tetragonal Sc₄AsSe₃ [I4/mmm, no. 139] by r²SCAN → ΔH_f -1.81 eV atom⁻¹
Ti5Ta [P-62m], -2.4% uniaxial strain along [0001] by PBEsol+SOC → calculated E_g 0.00 eV
orthorhombic HgO, -1.6% (010) biaxial strain by DFT-LDA (remark: doubtful: it relaxed to a cell whose proportions differ from the given one's by over 8%) → electron band mass 0.57 mₑ
tetragonal In₂CS [I4̄2d, no. 122], +3% [110] uniaxial strain by HSE → length of lattice vector a 5.633 Å, c lattice constant 10.52 Å, crystallographic density D_x 5.452 g/cm3, nearest-neighbor distance averaged over all atoms 2.283 Å, shortest In–X distance (X in the first shell) 2.172 Å, maximum distance from In to its first-shell neighbors 2.180 Å
cubic CoIr₃ [Pm3̄m, no. 221], -1.2% (001) biaxial strain by SCAN+rVV10 → average DOS within approximately ±0.2 eV of the Fermi level 1.196 states/eV per atom, mean Fermi speed 4.517 10⁵ m/s, elastic strain energy 8.536 meV per atom, mean in-plane normal stress in the tension-positive convention -9.174 GPa
monoclinic PbZn₄S₃Se₂ [C2/m, no. 12] by DFT-LDA (remark: doubtful: it includes the strain energy of another functional's geometry) → ΔH_f -0.55 eV atom⁻¹
hexagonal Sc₄GaC₂Bi [P6̄m2, no. 187] by r²SCAN → volume per atom 18.0 Å³/atom
Li2InAsI6 [R-3] by GGA-PBEsol → directionally averaged hole effective mass (harmonic mean) 0.236 mₑ, Hill-averaged shear modulus G_H 8.31 GPa, Young's modulus E in the Hill approximation 20.67 GPa, elastic stiffness c11 30.98 GPa, elastic stiffness c12 9.67 GPa
Co4Ga3Sn [P4/mmm] by PET-OMat-S (machine-learned potential) → elastic stiffness c44 46.86 GPa, ν (Hill average) 0.361, polycrystalline longitudinal sound velocity 4.876 km/s, shear sound speed (polycrystalline) 2.277 km/s, θ_D from elastic constants 325.6 K
orthorhombic CaB₂O₄ [Cccm, no. 66] by GGA-PBEsol → lowest optical-branch frequency at the BZ center (negative for an imaginary mode) 114.4 cm-1, average high-frequency dielectric constant 3.003, directionally averaged long-wavelength refractive index 1.733
rhombohedral BaLaNO [R3m, no. 160], -1.6% (0001) biaxial strain by MACE-MPA-0 (machine-learned potential) → elastic strain energy 5.705 meV per atom, mean in-plane normal stress in the tension-positive convention -2.921 GPa
hexagonal ZrPoTe [P6₃mc, no. 186] by HSE06+D3(BJ) (remark: doubtful: it includes the strain energy of another functional's geometry) → ΔH_f -0.87 eV atom⁻¹
Ta2SnS2Se4 [P3m1] by r²SCAN+D3(BJ) → ΔH_f -0.69 eV atom⁻¹
CdHgSSe [I-4m2] by Stillinger-Weber (force field) → volume per atom 26.4 Å³/atom
tetragonal CaZnSe₂ [I4̄2d, no. 122] by WC → volume per atom 25.0 Å³/atom
rhombohedral Ti₂Mo₂C₃ [R3m, no. 160] by MACE-MPA-0 (machine-learned potential) → volume per atom 11.2 Å³/atom
orthorhombic inverse perovskite Ca₃SiO [Pnma, no. 62], -0.75% [100] uniaxial strain by HSE → calculated E_g 0.64 eV [lab value: unstrained Ca3SiO (Pnma): band gap = 0.87 eV (powder, diffuse reflectance)]
rhombohedral WMoO₆ [R3m, no. 160] by MS2 → electron band mass 0.86 mₑ
cubic Au₇Ge [Fm3̄m, no. 225] by r²SCAN → ΔH_f 0.08 eV atom⁻¹
MnPd3Ni12 [P4/mmm] by r²SCAN → shear sound speed (polycrystalline) 3.068 km/s, θ_D from elastic constants 450.7 K
tetragonal CaNi₂Al [P4/mmm, no. 123] by TM (remark: doubtful: it includes the strain energy of another functional's geometry) → ΔH_f -0.18 eV atom⁻¹
gamma-TiAl [P4/mmm], +1.5% uniaxial strain along [110] by r²SCAN → volume per atom 16.2 Å³/atom
Ca2Nb2O7 [C2/m] by DD-PBE0 → calculated minimum direct band gap 6.939 eV
Y2TaNbN4O2 [Pm] by HSE → volume per atom 12.9 Å³/atom
C20H16Br2 [P-1] by HSE06+D3 → electron band mass 1.62 mₑ
SnF4 [C2/c], at 4 GPa by mBJ → electron band mass 0.69 mₑ
triclinic Ta₂SnS₆ [P1̄, no. 2] by rVV10 → ΔH_f -0.91 eV atom⁻¹
cubic BaMgLaTaO₆ [F4̄3m, no. 216] by MACE-MPA-0 (machine-learned potential) → ΔH_f -3.18 eV atom⁻¹
cubic Pb₇SnS₈ [Fm3̄m, no. 225] by MACE-MPA-0 (machine-learned potential) (remark: without LO-TO splitting) → ω_max(Γ) 223 cm-1
RbCl2 [I4/mmm], +3% biaxial strain in the (110) plane by HSE → calculated minimum direct band gap 4.325 eV, elastic strain energy 3.995 meV per atom, mean in-plane normal stress in the tension-positive convention 0.515 GPa
AgCr4MnSe8 [F-43m], -1.6% biaxial strain in the (001) plane by GGA-PBEsol → crystallographic density D_x 5.829 g/cm3, nearest-neighbor distance averaged over all atoms 2.458 Å, shortest Ag–X distance (X in the first shell) 2.504 Å, maximum distance from Ag to its first-shell neighbors 2.504 Å, ε_⊥ (normal to the (001) plane) 2.064 %
tetragonal Mo₂IrCo [P4/mmm, no. 123] by GGA-PBEsol → bulk modulus 310 GPa